Computed values

compound; space group; case; theory; remark; result; expt.
rhombohedral Ti2O3; R-3m; at p = 1.5 GPa; B3PW91; doubtful: the step to a band edge, which was taken from another method's bands, may not hold here; calculated band gap 2.44 eV; Ti2O3 (α, R-3c) at ambient pressure: band gap 0.1 eV (approximate value)
orthorhombic GeSiCSn; Pmm2; -; SevenNet-0 (machine-learned potential); doubtful: it relaxed to a cell whose proportions differ from the given one's by over 8%; mean atomic volume 17.9 A^3/atom; -
BaSn3O4; -; two-dimensional crystal; DFT (PBE); doubtful; ionization potential (IP) 3.00 eV; -
AgCu5Sn2; Pm; +2% biaxial strain in the (010) plane, other dimensions held; DFT (PBEsol); -; "strain energy E_s 7.893 meV per atom; half-trace of the in-plane stress tensor (compression negative) 4.378 GPa"; -
tetragonal Ta4C5; I4/m; biaxial ε_∥ = -1%, (001) plane; SevenNet-l3i5 (machine-learned potential); -; "strain energy E_s 4.330 meV per atom; half-trace of the in-plane stress tensor (compression negative) -5.827 GPa"; -
tetragonal NaLaTi2O6; I-42m; biaxially strained by +2.4% in the (001) plane, cell otherwise fixed; DFT (PBEsol); -; "mean nearest-neighbor separation 2.081 angstrom; minimum distance from La to its nearest neighbors 2.495 angstrom; longest La bond length in the first coordination shell 2.767 angstrom"; -
tetragonal TaWCo6; P4/mmm; -; DFT (PBE); -; "lattice parameter a 3.613 angstrom; lattice constant c 7.227 angstrom; ρ 12.64 g/cm3; mean nearest-neighbor separation 2.532 angstrom; minimum distance from Ta to its nearest neighbors 2.555 angstrom; longest Ta bond length in the first coordination shell 2.586 angstrom"; -
orthorhombic W2CrReO12; Imm2; -; DFT (PBEsol); -; magnetization M 0.03 μB/atom; -
AlCu; P-1; -; DFT (PBE); -; mean atomic volume 14.2 A^3/atom; AlCu (C2/m): volume 14.03 Å³/atom (diffraction)
SnSi4; R3m; -; r2SCAN+SOC; -; calculated band gap 0.17 eV; -
orthorhombic Ga2AlAs2Sb; Imm2; uniaxial strain ε = +1.5% along [100]; PBE0@PBE; -; calculated E_g (direct) 1.647 eV; -
rhombohedral NiAgCu2; R3m; -; MACE-MPA-0 (machine-learned potential); -; K_0 125 GPa; -